Simulation summary

Ba2LaSbO6 in Fm-3m, #225
functional: HSE06
average volume per atom: 16.2 Å^3/atom

KAg2SbS4 in I-42m, #121
functional: r2SCAN+rVV10
average volume per atom: 24.6 Å^3/atom
expt.: volume = 25.01 Å³/atom (diffraction)

scandium cadmium carbide Sc2CdC in P6_3/mmc, #194
functional: r2SCAN
average volume per atom: 18.4 Å^3/atom

CaCu5-type YNi5
functional: r2SCAN
average volume per atom: 13.2 Å^3/atom
expt.: volume = 13.58 Å³/atom (diffraction)

hafnium iridium boride HfIr3B2 in P6/mmm, #191
functional: r2SCAN
average volume per atom: 12.8 Å^3/atom

Rb-Na-Bi compound RbNa2Bi in Fm-3m, #225
functional: r2SCAN
average volume per atom: 32.1 Å^3/atom

Hg5Te2Br12 in P1, #1
functional: r2SCAN+rVV10
average volume per atom: 33.1 Å^3/atom

EuAuSi in P-6m2
functional: r2SCAN
average volume per atom: 23.0 Å^3/atom

Sr2TiVO6 in P4/mbm
functional: r2SCAN+U
average volume per atom: 11.8 Å^3/atom

Ti-Al compound Ti3Al in Fm-3m, #225
functional: LDA
average volume per atom: 15.6 Å^3/atom
expt.: Ti3Al (P63/mmc): volume = 16.72 Å³/atom (300 K, diffraction)

K7Si3C32F21 in P1, #1
functional: r2SCAN+rVV10
average volume per atom: 13.3 Å^3/atom

thallium titanium oxide Tl2Ti4O9 in C2/m, #12
functional: r2SCAN
average volume per atom: 14.0 Å^3/atom
expt.: volume = 13.78 Å³/atom (diffraction)

lutetium aluminum oxide LuAl3O6 in R3, #146
functional: r2SCAN
average volume per atom: 9.5 Å^3/atom

HfGeF8 in C2/c, #15
functional: r2SCAN+rVV10
average volume per atom: 13.1 Å^3/atom

KSbO3 in Fd-3m
functional: HSE06
average volume per atom: 14.3 Å^3/atom
expt.: KSbO3 (R-3): volume = 15.11 Å³/atom (diffraction)

Cs-Pb-Sn compound Cs4Pb2Sn7 in Imm2, #44
functional: r2SCAN
average volume per atom: 46.6 Å^3/atom

zirconium molybdenum oxide ZrMo2O8 in Pmn2_1, #31
functional: r2SCAN
average volume per atom: 18.1 Å^3/atom
expt.: volume = 17.87 Å³/atom (diffraction)

LiSbF6 in R-3, #148
functional: PBE
average volume per atom: 14.7 Å^3/atom

Co-Ni compound Co6Ni in R-3, #148
functional: r2SCAN
average volume per atom: 10.7 Å^3/atom

sodium titanium vanadium oxide Na2TiV2O8 in C2/m, #12
functional: r2SCAN+rVV10
average volume per atom: 11.7 Å^3/atom

BaU2Te4 in Cmcm
functional: PBE
average volume per atom: 36.5 Å^3/atom

iron osmium antimonide Fe3OsSb8 in P2/m, #10
functional: r2SCAN
average volume per atom: 21.0 Å^3/atom

scandium tantalum beryllium boride ScTaBe2B2 in P-3m1, #164
functional: r2SCAN
average volume per atom: 10.8 Å^3/atom

sodium vanadium oxide NaV2O4 in Ama2, #40
functional: r2SCAN+U
average volume per atom: 10.0 Å^3/atom
expt.: NaV2O4 (C2/c): volume = 11.58 Å³/atom (293 K, diffraction)